Computed values

r2SCAN run on tetragonal SrHfO3, at 3 GPa finished: volume per atom = 13.4 Å³ per atom
SevenNet-0+D3(BJ) (machine-learned potential) run on C26H16Se2 in P2/c (remark: doubtful: it relaxed to a cell whose proportions differ from the given one's by over 8%; without LO-TO splitting) finished: highest phonon wavenumber at q = 0 (without LO–TO splitting) = 3216 cm⁻¹
r²SCAN-L run on TaW5Mo4 in P4/mmm, +1.5% biaxial strain in the (001) plane finished: spectral reflectance at 589 nm = 57.83 %, optical constant n at 589 nm = 3.810, extinction coefficient k at 589 nm = 3.606, optical constant n at 193 nm = 0.994, extinction coefficient k at 193 nm = 3.090
PBEsol run on MnTaNb in P3m1, on the lattice of TiTaNb finished: bulk modulus = 124 GPa
PBEsol+DMFT run on FeRu4In5 in P4/mmm, at 7.5 GPa finished: max. long-lived d moment (PM state) = 1.897 Bohr magnetons, instantaneous d-shell moment (maximum over sites) = 2.338 Bohr magnetons, quasiparticle mass renormalization = 2.540
LDA run on Cd4SSe2Te in P4/mmm, at 4.5 GPa finished: calculated band-gap energy = 0.00 eV
r2SCAN run on Na2SnI4 in Cmmm finished: volume per atom = 38.6 Å³ per atom
PBEsol run on Cd2STe in P4/mmm finished: enthalpy of formation = -0.30 eV atom⁻¹
PBEsol run on Cs4CrGeBr12 in R-3m, +3% uniaxial strain along [0001], other dimensions held finished: net spin moment = 0.12 μ_B/atom
HSE06 run on PtMn in P4/mmm, +2.25% uniaxial strain along [100], other dimensions held finished: calculated band-gap energy = 0.00 eV [experiment: unstrained PtMn (P4/mmm): band gap 0 eV (metallic, no gap)]
PBEsol run on UCo2Ge2 in I4/mmm, +2.4% biaxial strain in the (001) plane, other dimensions held finished: net spin moment = 0.60 μ_B/atom
MACE-MPA-0 (machine-learned potential) run on YNb2Ru3 in P4/mmm finished: C44 = 42.42 GPa, Hill-averaged Poisson ratio = 0.349, longitudinal acoustic velocity (polycrystalline average) = 4.973 km s⁻¹, shear sound speed (polycrystalline) = 2.393 km s⁻¹, θD from elastic constants = 308.2 K